Simulation summary

compound & symmetry & case & functional & remark & result & measured \\
\hline
Ca2Al2Se5 & P-3m1 & neutral Ca vacancy, 36-atom cell & GAM & doubtful & net μ$_{spin}$ per cell 0.222 Bohr magnetons; maximum atom-resolved spin moment 0.113 Bohr magnetons & - \\
Y3NiAl3 & P-1 & Au substituting for Ni, 1 in 4 & vdW-DF2 & doubtful: the average over energy may be far from the value at the Fermi level itself, and can even change the other way & electronic DOS in a window of about ±0.4 eV centered on the Fermi energy 0.924 states/eV per atom & - \\
Nb$_3$WC$_4$ (11-20) & R-3m & 7.8 Å film & r2SCAN+SOC & - & electronic DOS in a window of about ±0.2 eV centered on the Fermi energy 0.475 states/eV per atom & - \\
Mn3WO6 & R-3 & - & DFT (PBEsol) & not the ground state & maximum atom-resolved spin moment 4.363 Bohr magnetons & Mn3WO6 (Ni3TeO6-type, R3): ordered moment 4.2 μB (for Mn, 5 K, neutron powder diffraction) \\
Sc4SnC2Se & P-6m2 & (11-20) surface, 6.8 Å film & hybrid DFT (HSE06) & doubtful: it includes the strain energy of another functional's geometry & E$_{surf}$ 1.44 J m-2 & - \\
Fe$_{11}$Si & C2/m & Co$_{\mathrm{Fe}}$ (site 1 of 5), 1 in 33 & HSEsol & - & electronic DOS in a window of about ±0.4 eV centered on the Fermi energy 0.387 states/eV per atom; spin polarization near E$_F$ -38.23 %; net μ$_{spin}$ per cell 91.04 Bohr magnetons; maximum atom-resolved spin moment 3.055 Bohr magnetons & - \\
BaCuO$_6$I & P312 & - & PBEsol+DMFT & - & maximum dynamically screened moment of a d shell in the paramagnetic state 1.590 Bohr magnetons; largest equal-time local magnetic moment of any d shell 1.678 Bohr magnetons & - \\
AuTlSb & Pna2$_1$ & Pb$_{\mathrm{Tl}}$ (site 2 of 2), 1 in 8 & hybrid DFT (HSE06) & - & substitution energy E$_{sub}$ 0.31 eV & - \\
HfNb$_3$C$_2$N$_2$ & Cm & - & DFT (PBEsol) & - & elastic Debye temperature θ$_D$ 597.6 K & - \\
Mg3Ni4P4 & C2/m & Al substituting for Ni, 1 in 12 & r2SCAN+rVV10 & - & electronic DOS in a window of about ±0.4 eV centered on the Fermi energy 0.356 states/eV per atom & - \\
La$_3$PtSi$_3$ & P-1 & neutral Pt$_{\mathrm{i}}$, 28-atom cell, from the pure elements & DFT (r2SCAN) & - & ΔE$_f$ 0.07 eV & - \\
ScFe2Al4 & I4/mmm & Ge substituting for Al, 1 in 16 & DFT (PBEsol) & - & electronic DOS in a window of about ±0.4 eV centered on the Fermi energy 0.607 states/eV per atom; spin polarization near E$_F$ -8.34 %; net μ$_{spin}$ per cell 12.58 Bohr magnetons; maximum atom-resolved spin moment 1.625 Bohr magnetons & - \\
BaMnWO6 & P312 & (11-20) surface, 7.6 Å film & LDA+U & doubtful: it includes the strain energy of another functional's geometry & E$_{surf}$ 1.20 J m-2 & - \\
CaRhSn2 & Cmcm & (001) surface, 3.7 Å film & DFT (r2SCAN) & - & electronic DOS in a window of about ±0.2 eV centered on the Fermi energy 1.032 states/eV per atom & - \\
GaTaO4 & Pnc2 & (110) surface, 8.5 Å film & LAK & doubtful: it includes the strain energy of another functional's geometry & E$_{surf}$ 1.56 J m-2 & - \\
AgFeZr$_2$F$_{11}$ & C2/m & - & optPBE-vdW & - & maximum atom-resolved spin moment 3.672 Bohr magnetons & - \\